Computed values

1. GeS2 (space group I-42d), -1% biaxial strain in the (100) plane: hybrid DFT (HSE06) cell volume per atom 24.3 Å^3/atom [observed: unstrained GeS2 (I-42d): volume 22.88 Å³/atom (diffraction)]
2. Cr6GaGe (space group Pm-3), (001)-plane biaxial strain: -1.2%: DFT-PBEsol cell volume per atom 11.5 Å^3/atom
3. Ti3Br2Cl4 (space group P3m1): rev-vdW-DF2 cell volume per atom 20.7 Å^3/atom
4. SnSi2 (space group Pmna): DFT-PBEsol cell volume per atom 23.9 Å^3/atom
5. Mn2NiMoO6 (space group R3): SevenNet-0 (machine-learned potential) (remark: doubtful: it relaxed to a cell whose proportions differ from the given one's by over 8%) cell volume per atom 11.4 Å^3/atom
6. LiTaPtZn (space group F-43m): hybrid DFT (HSE06) cell volume per atom 14.4 Å^3/atom
7. WTiO4 (space group I4_1md), (001)-plane biaxial strain: +2.4%: PET-MAD-S 1.6 (machine-learned potential) cell volume per atom 11.2 Å^3/atom
8. CsKCu2C4 (space group P4/mmm), (001)-plane biaxial strain: +0.5%: DFT-PBEsol cell volume per atom 25.6 Å^3/atom
9. Sc4TeSe5 (space group C2), under uniaxial strain of +1.2% in the [100] direction: DFT (r2SCAN) cell volume per atom 25.5 Å^3/atom
10. B7PAs2Sb4 (space group R3m): DFT-PBEsol cell volume per atom 15.8 Å^3/atom
11. Pb3Nb2TiO9 (space group P-3m1): r²SCAN+rVV10 cell volume per atom 12.9 Å^3/atom
12. ε-FeSi (space group P213), at 12 GPa: DFT (r2SCAN) cell volume per atom 10.2 Å^3/atom